First-principles data

formula; symmetry; case; functional; average volume per atom [Å3/atom]; experimental value
orthorhombic Sc5Sb; Cmmm, No. 65; at 0.5 GPa; PET-MAD-S 1.6 (machine-learned potential); 23.2; -
monoclinic Cu7Ni3; C2/m, No. 12; -; EAM (force field); 11.6; -
Mg2SeS; P-4m2; -1% uniaxial strain along [100]; DFT (LDA); 23.9; -
anatase TiO2; -; -; BLYP; 12.1; volume = 11.37 Å³/atom (298 K, diffraction)
tetragonal CdAgY2; P4/mmm, No. 123; +1.2% (001) biaxial strain; MACE-MPA-0 (machine-learned potential); 25.6; -
tetragonal PdPtCoSi3; P4mm, No. 99; -; DFT-PBEsol; 12.9; -
orthorhombic LiNiLa2Ge4; Amm2, No. 38; -; DFT-r2SCAN; 19.9; -
Nb2MnIn; P4/mmm; -; DFT-r2SCAN; 17.0; -
rhombohedral Al4InP4Sb; R3m, No. 160; +2% (0001) biaxial strain; PET-OMAD-S (machine-learned potential); 23.6; -
rhombohedral GaNb4C2; R-3m, No. 166; -1% strain applied along the [11-20] axis; DFT-PBEsol; 14.0; -
Zr4MoGa; P4/mcc; -; DFT-PBEsol; 20.0; -
monoclinic Zn4Cd2STe2Se3; Cm, No. 8; -3% (001) biaxial strain; DFT-HSE06; 25.3; -
monoclinic C2H12B2N2; P21/c, No. 14; -; rVV10; 7.2; volume = 7.55 Å³/atom (100 K, diffraction)
chalcopyrite AlCuTe2; -; -0.8% strain applied along the [100] axis; PET-OMat-S (machine-learned potential); 27.9; -
trigonal Hg3MgSSe3; P3m1, No. 156; -; DFT (LDA); 26.2; -
Sn4C2TeSe; P-6m2; -; HISS; 19.7; -